First-principles data

crystal  symmetry  case  functional  remark  result  experiment
Sr2CaCu  P4mm  -  SevenNet-0 (machine-learned potential)  -  volume 36.3 Å³ per atom  -
Cs2SF4Cl2  I4/m  -  SG4  doubtful  mean electron effective mass 2.39 electron masses  -
KAgZn3S4  Cm  -  SOGGA  -  theoretical band gap 1.01 eV  -
Be4SeTe3  P-4m2  at 2 GPa  r²SCAN  -  volume 20.7 Å³ per atom  -
hexagonal B1 Ni2 Rh3 Ti3  P-62m  -  GGA-PBEsol  -  elastic constant C33 387.6 GPa; elastic constant C44 100.3 GPa; highest zone-centre vibration of the computed cell 560.8 cm⁻¹; Poisson's ratio (Hill average) 0.294; longitudinal speed of sound in a polycrystal 6.620 km/s; transverse speed of sound in a polycrystal 3.578 km/s  -
tetragonal Bi2 Mg4 O1  I4/mmm  -  TASK  -  hole mass (harmonic mean over directions) 0.308 m_e  -
trigonal Ge8 Pb1 Sn3  P3m1  (11-20) biaxial strain, ε = -2.25%  GFN1-xTB (tight binding)  -  lowest optical phonon at the zone centre (negative if imaginary) 20.40 cm⁻¹  -
cubic Ge1 Sr2  Fm-3m  -  r²SCAN  -  volume 37.3 Å³ per atom  Ge1 Sr2 (Pnma): volume 33.67 Å³/atom (diffraction)
tetragonal Au2 Si2 Sr1  I4/mmm  -  r2SCAN+SOC  -  theoretical band gap 0.00 eV  -
AgHg2GaSe3S  Cm  -  GW (G0W0 from r2SCAN)  -  theoretical smallest direct gap 0.533 eV  -
tetragonal SiS2  -  (001) biaxial strain, ε = +1.6%  PBE0-1/3  -  theoretical smallest direct gap 5.759 eV; energy relative to the unstrained cell 0.804 meV/atom; mean in-plane stress, positive in tension 0.442 GPa  -
cubic Cu1 Ga1 Sn1  F-43m  -  r²SCAN  -  formation energy 0.00 eV per atom  -